Calculated properties

We ran DFT (PBEsol) on InGa2AlP4 in P-4m2 (+4.5% uniaxial strain along [001], other dimensions held) and found that its calculated band gap is 1.11 eV. We ran rSCAN on trigonal As₂Ge₂Te₅ in P-3m1 (biaxially strained by +1.6% in the (0001) plane, cell otherwise fixed) and found that its calculated band gap is 0.29 eV. Measurements on PbS0.5Se0.5 (alloy, Fm-3m) find a band gap of 0.33 eV (300 K). We ran WC on triclinic ordered PbS₀.₅Se₀.₅ in P-1 and found that its calculated band gap is 0.33 eV. When hexagonal zinc silicon nitride (ZnSiN₂) in P-6m2 is calculated with DFT (LDA), the calculated band gap is 0.00 eV. When a 2D sheet of PdNb₂Te₆ (palladium niobium telluride) (-0.75% in-plane biaxial strain) is calculated with DFT (r2SCAN), the calculated band gap is 0.00 eV. We ran HSE06@PBE on tetragonal CdSnO₂ (cadmium tin oxide) in P4mm and found that its calculated band gap is 1.01 eV. When orthorhombic AlAsBiIn in Pmm2 (ε_biax = -1% in the (100) plane) is calculated with PBEsol+D3, the calculated band gap is 0.00 eV. We ran PW91 on monoclinic ordered CdS₀.₅Te₀.₅ in Cm and found that its calculated band gap is 0.41 eV. We ran DFT (PBE) on trigonal SnSi₂ (tin silicide) in P3m1 (remark: doubtful: the gap is so narrow that the bands may be crossed or inverted) and found that its calculated band gap is 0.02 eV. We ran GW (G0W0 from PBE) on cubic C₇Si in P-43m (biaxially strained by +2.4% in the (001) plane, cell otherwise fixed) and found that its calculated band gap is 3.34 eV. When orthorhombic Mg₂Cd₃Hg₃S₈ (magnesium cadmium mercury sulfide) in P222 (lattice parameters set to Mg₂Cd₃Hg₃Se₈ values) is calculated with DFT (r2SCAN), the calculated band gap is 0.99 eV. We ran HSE06@PBE on orthorhombic Cd₂HgCl₆ (cadmium mercury chloride) in Immm and found that its calculated band gap is 3.08 eV. Experiment gives unstrained SrTiO3 (Pm-3m) a band gap of 3.2 eV (298 K). When cubic STO (lattice parameters set to BaTiO₃ values) is calculated with AM05, the calculated band gap is 1.66 eV. Measurements on ScP (Fm-3m) at ambient pressure find a band gap of 1.1 eV. When rocksalt scandium phosphide in Fm-3m (under 16 GPa) is calculated with rSCAN, the calculated band gap is 0.00 eV. We ran DFT (LDA) on orthorhombic TiVO₄ (titanium vanadium oxide) in Cmmm (ε_biax = -2.4% in the (100) plane) and found that its calculated band gap is 0.00 eV. When KTiS2 in R-3m is calculated with SCAN, the calculated band gap is 0.00 eV. When orthorhombic CoNiSi₂ (cobalt nickel silicide) in Pmn2₁ is calculated with LAK, the calculated band gap is 0.00 eV. When monoclinic Ge₄Si₂Ta₃ in C2 is calculated with rev-vdW-DF2, the calculated band gap is 0.00 eV. Measurements on CdH2O2 (P-3m1) find a band gap of 4.45 eV (nanostructure, 40 nm, optical absorption). We ran GW (G0W0 from PBE) on trigonal CdH₂O₂ in P-3m1 (biaxially strained by +1% in the (0001) plane, cell otherwise fixed) and found that its calculated band gap is 3.44 eV. Experiment gives unstrained In0.5Ga0.5P (phase not stated) a band gap of 1.8 eV. When CuAu-ordered In₀.₅Ga₀.₅P (ε_biax = +1% in the (001) plane) is calculated with HSE06@PBE, the calculated band gap is 1.43 eV. We ran HSE06@PBE on trigonal MoS₃SeW in P3m1 and found that its calculated band gap is 1.34 eV. We ran DFT (r2SCAN) on InGa2AlSb4 in R3m (+3% biaxial strain in the (0001) plane, other dimensions held) (remark: doubtful: the gap is so narrow that the bands may be crossed or inverted) and found that its calculated band gap is 0.06 eV. We ran rev-vdW-DF2 on rhombohedral ordered Ge₀.₇₅Si₀.₂₅ in R3m and found that its calculated band gap is 0.15 eV. In the lab, Br2ClCsPb (phase not stated) at ambient pressure shows a band gap of 2.57 eV (polycrystal). We ran GW (G0W0 from LDA) on tetragonal Br₂ClCsPb in P4/mmm (under 2 GPa) and found that its calculated band gap is 2.53 eV. When monoclinic GaAl₂As₃ (gallium aluminum arsenide) in Cm is calculated with DFT (PBE), the calculated band gap is 1.19 eV. Measurements on Mg0.5Zn0.5O (alloy) find a band gap of 4.5 eV (film). When orthorhombic ordered Mg₀.₅Zn₀.₅O in Cmmm is calculated with revPBE, the calculated band gap is 2.21 eV. We ran DFT (r2SCAN) on trigonal C₄Si₃Ta in P3m1 (uniaxial [0001] strain of -1.6%) and found that its calculated band gap is 0.00 eV. We ran PBE0@PBE on monoclinic Pb₅Se₇Sn₃Te in Pm and found that its calculated band gap is 0.68 eV. We ran DFT (LDA) on trigonal MoReSe₃Te in P3m1 and found that its calculated band gap is 0.00 eV. We ran MS2 on AgCrSeTe in R3m (+1.5% biaxial strain in the (0001) plane) and found that its calculated band gap is 0.57 eV. We ran WC on InAl5N6 in P3m1 (at 20 GPa) and found that its calculated band gap is 1.58 eV. We ran hybrid DFT (HSE06) on rhombohedral C₂SiTi in R3m (lattice parameters set to ZrSiC₂ values) and found that its calculated band gap is 1.83 eV.